Simulation summary

With DFT (PBE), we obtain for Hf<sub>2</sub>BiKO<sub>6</sub> (space group No. 38) a lattice constant a of 8.303 Å, a lattice constant b of 5.812 Å, a lattice constant c of 5.969 Å, a density of 8.083 g/cm³, a mean distance to the nearest neighbour of 2.146 Å and a shortest distance from Bi to its first shell of neighbours of 2.182 Å.
Calculations on WMoSe4 (space group P-6m2) (+3.6% biaxial strain in the (0001) plane) with PBE+D3(BJ) yield a lattice constant a of 3.397 Å, a lattice constant c of 12.59 Å, a density of 7.863 g/cm³, a mean distance to the nearest neighbour of 2.557 Å, a shortest distance from W to its first shell of neighbours of 2.560 Å and a longest distance from W to its first shell of neighbours of 2.560 Å.
With PBE+D3(BJ), we obtain for 1T-PtSSe (P3m1 chemical order, 50% hetero-pairs) a lattice constant a of 3.678 Å, a lattice constant c of 18.84 Å, a density of 9.211 g/cm³ and a mean distance to the nearest neighbour of 2.452 Å.
Calculations on PdNi2 (space group C2/c) (-0.8% biaxial strain in the (010) plane) with DFT (PBEsol) yield a lattice constant a of 4.417 Å, a lattice constant b of 7.724 Å, a lattice constant c of 4.423 Å, a density of 10.48 g/cm³, a mean distance to the nearest neighbour of 2.517 Å and a shortest distance from Ni to its first shell of neighbours of 2.514 Å.
Calculations on ε-tantalum nitride (space group No. 189) ((0001) plane strained biaxially by -3%) with DFT (PBEsol) yield a lattice constant a of 5.027 Å, a lattice constant c of 2.948 Å, a density of 15.05 g/cm³, a mean distance to the nearest neighbour of 2.044 Å, a shortest distance from N to its first shell of neighbours of 2.001 Å and a longest distance from N to its first shell of neighbours of 2.131 Å. When unstrained TaN (ε, hexagonal, P-62m) is measured, a = 5.191, c = 2.906 Å and the density is 13800 kg/m³, or 13.8 g/cm³.
With DFT (r2SCAN), we obtain for L12 Rh<sub>3</sub>Hf a lattice constant a of 3.915 Å, a density of 13.48 g/cm³, a mean distance to the nearest neighbour of 2.769 Å, a shortest distance from Hf to its first shell of neighbours of 2.769 Å and a longest distance from Hf to its first shell of neighbours of 2.769 Å. In the lab, Rh3Hf (Pm-3m) shows a = 3.911 Å (Cu3Au type).
With DFT (PBEsol), we obtain for Cs3LuBr6 (space group Fm-3m) (at 1.5 GPa) a lattice constant a of 11.74 Å, a density of 4.327 g/cm³, a mean distance to the nearest neighbour of 3.022 Å and a mean distance from the Lu site to its 6 nearest neighbours of 2.673 Å.
With DFT (r2SCAN), we obtain for Mo<sub>4</sub>Ti<sub>8</sub>CN<sub>3</sub> (space group No. 164) (under 12 GPa pressure) a lattice constant a of 2.872 Å, a lattice constant c of 27.94 Å, a density of 6.830 g/cm³, a mean distance to the nearest neighbour of 2.244 Å, a shortest distance from Mo to its first shell of neighbours of 2.814 Å and a longest distance from Mo to its first shell of neighbours of 2.872 Å.
Calculations on PdSeS (space group No. 14) with rVV10 yield a lattice constant a of 5.729 Å, a lattice constant b of 5.825 Å, a lattice constant c of 7.659 Å, a density of 5.654 g/cm³, a mean distance to the nearest neighbour of 2.324 Å and a β of the conventional cell of 91.87 °.
With DFT (PBEsol), we obtain for Zn<sub>4</sub>S<sub>3</sub>Se (space group No. 156) a lattice constant a of 3.830 Å, a lattice constant c of 12.55 Å, a density of 4.550 g/cm³ and a mean distance to the nearest neighbour of 2.331 Å.
With DFT (PBEsol), we obtain for SnZrS<sub>4</sub> (space group No. 115) (under 4 GPa pressure) a lattice constant a of 4.301 Å, a lattice constant c of 6.514 Å, a density of 4.661 g/cm³, a mean distance to the nearest neighbour of 2.490 Å, a shortest distance from Sn to its first shell of neighbours of 2.519 Å and a longest distance from Sn to its first shell of neighbours of 2.519 Å.
With DFT (PBEsol), we obtain for CdHgSr<sub>4</sub>Ge<sub>2</sub> (space group No. 166) (under 2 GPa pressure) a lattice constant a of 5.373 Å, a lattice constant c of 26.32 Å, a density of 6.124 g/cm³, a mean distance to the nearest neighbour of 3.278 Å, a shortest distance from Hg to its first shell of neighbours of 3.271 Å and a longest distance from Hg to its first shell of neighbours of 3.283 Å.
With DFT (r2SCAN), we obtain for W<sub>2</sub>Nb<sub>2</sub>As<sub>3</sub>P<sub>5</sub> (space group No. 8) (uniaxial strain ε = -2% along [010]) a lattice constant a of 8.892 Å, a lattice constant b of 3.213 Å, a lattice constant c of 13.54 Å, a density of 8.057 g/cm³, a mean distance to the nearest neighbour of 2.473 Å and a shortest distance from W to its first shell of neighbours of 2.483 Å.
With DFT (r2SCAN), we obtain for SnGe<sub>5</sub>Si<sub>2</sub> (space group No. 156) (uniaxial strain ε = -1% along [0001]) a lattice constant a of 4.042 Å, a lattice constant c of 13.18 Å, a density of 4.790 g/cm³, a mean distance to the nearest neighbour of 2.439 Å, a shortest distance from Sn to its first shell of neighbours of 2.546 Å and a longest distance from Sn to its first shell of neighbours of 2.616 Å.
Calculations on MnRbTe<sub>2</sub> (space group No. 119) ((001) plane strained biaxially by +3%) with DFT (PBEsol) yield a lattice constant a of 4.449 Å, a lattice constant c of 13.34 Å, a density of 4.977 g/cm³, a mean distance to the nearest neighbour of 2.879 Å, a shortest distance from Te to its first shell of neighbours of 2.598 Å and a longest distance from Te to its first shell of neighbours of 2.598 Å. Experiment gives unstrained MnRbTe2 (I-4m2) a = 4.539, c = 15.055 Å (single crystal, single-crystal X-ray diffraction).
With DFT (r2SCAN), we obtain for TiZrPbSnO<sub>6</sub> (space group No. 44) ((001) plane strained biaxially by +1.2%) a lattice constant a of 5.686 Å, a lattice constant b of 5.746 Å, a lattice constant c of 8.375 Å, a density of 6.809 g/cm³, a mean distance to the nearest neighbour of 2.036 Å and a shortest distance from O to its first shell of neighbours of 1.793 Å.
Calculations on GeSiO<sub>4</sub> (space group No. 14) (uniaxial strain ε = +0.5% along [100]) with DFT (PBE) yield a lattice constant a of 5.183 Å, a lattice constant b of 4.347 Å, a lattice constant c of 5.162 Å, a density of 5.171 g/cm³, a mean distance to the nearest neighbour of 1.795 Å and a shortest distance from O to its first shell of neighbours of 1.769 Å.
Calculations on Nb<sub>2</sub>ZrCN<sub>2</sub> (space group No. 139) ((110) plane strained biaxially by +1.5%) with DFT (PBEsol) yield a lattice constant a of 3.186 Å, a lattice constant c of 13.52 Å, a density of 7.676 g/cm³, a mean distance to the nearest neighbour of 2.202 Å, a shortest distance from N to its first shell of neighbours of 2.233 Å and a longest distance from N to its first shell of neighbours of 2.304 Å.
Calculations on ZnMgHF<sub>3</sub> (space group No. 63) with DFT (PBEsol) yield a lattice constant a of 6.618 Å, a lattice constant b of 6.170 Å, a lattice constant c of 6.333 Å, a density of 3.793 g/cm³ and a mean distance to the nearest neighbour of 1.855 Å.
With DFT (LDA), we obtain for Ag2In2SSe3 (space group C2) a lattice constant a of 13.01 Å, a lattice constant b of 5.950 Å, a lattice constant c of 5.903 Å, a density of 5.804 g/cm³, a mean distance to the nearest neighbour of 2.504 Å and a β of the conventional cell of 116.5 °.
Calculations on VBa<sub>2</sub>OF<sub>6</sub> (space group No. 9) with PBE+U yield a lattice constant a of 11.57 Å, a lattice constant b of 9.391 Å, a lattice constant c of 7.202 Å and a β of the conventional cell of 125.9 °.
With r²SCAN+D3(BJ), we obtain for MoSeTe (space group P-6m2) (-1.5% biaxial strain in the (0001) plane) a lattice constant a of 3.362 Å, a lattice constant c of 13.66 Å, a density of 7.511 g/cm³, a mean distance to the nearest neighbour of 2.614 Å, a shortest distance from Te to its first shell of neighbours of 2.690 Å and a longest distance from Te to its first shell of neighbours of 2.690 Å.
Calculations on Au<sub>3</sub>Na<sub>4</sub> (space group No. 65) ((001) plane strained biaxially by +1%) with DFT (PBEsol) yield a lattice constant a of 5.007 Å, a lattice constant b of 20.21 Å, a lattice constant c of 2.830 Å, a density of 7.917 g/cm³, a mean distance to the nearest neighbour of 2.830 Å and a shortest distance from Au to its first shell of neighbours of 2.830 Å.
With DFT (PBE), we obtain for Sn<sub>2</sub>CdZnO<sub>6</sub> (space group No. 146) (uniaxial strain ε = +2.4% along [0001]) a lattice constant a of 5.448 Å, a lattice constant c of 15.04 Å, a density of 6.590 g/cm³, a mean distance to the nearest neighbour of 2.084 Å, a shortest distance from Zn to its first shell of neighbours of 2.067 Å and a longest distance from Zn to its first shell of neighbours of 2.067 Å.